Calculated properties

| Crystal | Space group | Case | experimental value | Functional | Remark | Result |
|---|---|---|---|---|---|---|
| Hf5ZrO3 | P31m | - | - | PET-OMat-S (machine-learned potential) | - | Hill-averaged shear modulus G_H 77.78 GPa; Hill Young's modulus E_H 199.7 GPa; C11 255.0 GPa; C12 96.08 GPa; C13 105.4 GPa; C33 262.7 GPa |
| ordered InAs0.6Sb0.4 | I-4m2 | - | InAs0.6Sb0.4 (random alloy without CuPt ordering, F-43m): band gap = 0.12 eV (film, 13 K, photoluminescence) | HSE06 | - | theoretical minimum direct band gap 0.163 eV |
| ThCr2Si2-type SrCo2Si2 | I4/mmm | - | - | r²SCAN | - | frequency of the lowest Γ-point optical mode (negative values denote imaginary frequencies) 153.8 1/cm |
| BaAgO2 | Cmcm | - | - | r²SCAN | - | theoretical electronic band gap 0.00 eV |
| Sn2ClF5 | I4mm | on the lattice of Pb2ClF5 | - | HSE06 | - | theoretical minimum direct band gap 4.922 eV |
| Al3W2V | P4/mmm | - | - | PBEsol | - | atomic volume 14.7 A^3/atom |
| BaLa2ZnSe5 | I4/mcm | - | - | PBEsol | - | theoretical minimum direct band gap 0.800 eV |
| Ba2RuAlO6 | Fm-3m | - | - | rev-vdW-DF2 | not the ground state | D(E) averaged from about 0.2 eV below to about 0.2 eV above E_F 0.246 states/eV per atom; spin polarization near the Fermi level 45.40 %; max. atomic spin moment m_s 1.711 Bohr magnetons |